| crystal | symmetry | case | theory | result | lab value |
|---|---|---|---|---|---|
| SiS2 | Pna21 | - | HSE06 | V/N 22.4 Å3/atom | SiS2 (I-42d): volume 21.34 Å³/atom (diffraction) |
| tetragonal KHI₂ | I4/mcm, no. 140 | +3% biaxial strain in the (001) plane | r²SCAN | strain along the (001) plane normal -2.170 % | - |